{"compound": "rhombohedral HfNbC2 (hafnium niobium carbide)", "space_group": "#160", "method": "r2SCAN", "net spin moment [μB/atom]": 0.00}
{"compound": "tetragonal Sc5SiS4", "space_group": "#87", "method": "r2SCAN", "average volume per atom [Å³ per atom]": 18.3}
{"compound": "BaAl2O4", "space_group": "P6322", "method": "DD-RSH-CAM with spin-orbit coupling", "theoretical Eg [eV]": 7.81, "observed": "BaAl2O4 (P63): optical gap = 6.5 eV (roughly, at 10 K, by ultraviolet excitation spectroscopy, on a powder)"}
{"compound": "InB3O6", "space_group": "C2", "method": "HSE06", "theoretical smallest direct band-gap energy Eg,dir [eV]": 5.59, "theoretical Eg^SOC [eV]": 5.29, "calculated density [g/cm3]": 3.36, "E_hull (compound itself excluded from the hull) [meV atom⁻¹]": 18}
{"compound": "Nd2MgZrO6", "space_group": "P21/c", "method": "r2SCAN", "remark": "4f moments left out", "net spin moment [μB/atom]": 0.00}
{"compound": "LuTa3O9", "space_group": "P21/m", "method": "r2SCAN", "average volume per atom [Å³ per atom]": 11.5}
{"compound": "defect chalcopyrite CdGa2Se4", "space_group": "I-4", "method": "G0W0 from r2SCAN (with r2SCAN's spin-orbit coupling added)", "minimum vertical band gap from one-shot GW with spin-orbit coupling [eV]": 2.67, "smallest vertical gap minus band gap by single-shot GW including spin-orbit effects [eV]": 0.00}
{"compound": "monoclinic Ag4HgGe2S7", "space_group": "#9", "method": "r2SCAN+rVV10", "calculated density [g/cm3]": 5.35, "E_hull (compound itself excluded from the hull) [meV atom⁻¹]": 4, "cohesive energy Ec [eV atom⁻¹]": 3.35, "observed": "density = 5.321 g/cm³ (monoclinic, calculated from X-ray cell)"}
{"compound": "Sc3Zn2Al", "space_group": "Cmmm", "method": "r2SCAN", "bulk modulus [GPa]": 82}
{"compound": "rhombohedral intermetallic Cu7Au6", "space_group": "#166", "method": "r2SCAN", "average volume per atom [Å³ per atom]": 14.3}
{"compound": "orthorhombic intermetallic ScFe6Ga6", "space_group": "#71", "method": "r2SCAN", "shear modulus of elasticity [GPa]": 73, "Young's modulus [GPa]": 185}
{"compound": "orthorhombic La3GaO6 (lanthanum gallium oxide)", "space_group": "#36", "system": "(110) face", "method": "r2SCAN", "electron affinity at the semilocal level [eV]": 0.65, "semi-local DFT ionization potential (IP) [eV]": 5.12}
{"compound": "(10-1)-oriented monoclinic HgSn3SbP surface", "space_group": "#11", "method": "r2SCAN+rVV10", "vacuum work function [eV]": 3.99}
{"compound": "Pt3Si4", "space_group": "C2/m", "system": "(20-3) surface", "method": "r2SCAN", "γ_surf [J m-2]": 1.15}
{"compound": "(11-20)-oriented rhombohedral CdAl4Sb4S surface", "space_group": "#160", "method": "r2SCAN+rVV10", "electron affinity at the semilocal level [eV]": 3.94, "semi-local DFT ionization potential (IP) [eV]": 4.99}
{"compound": "monoclinic ZnBe2Se3 (zinc beryllium selenide)", "space_group": "#9", "system": "(010) face", "method": "r2SCAN", "γ_surf [J m-2]": 0.49}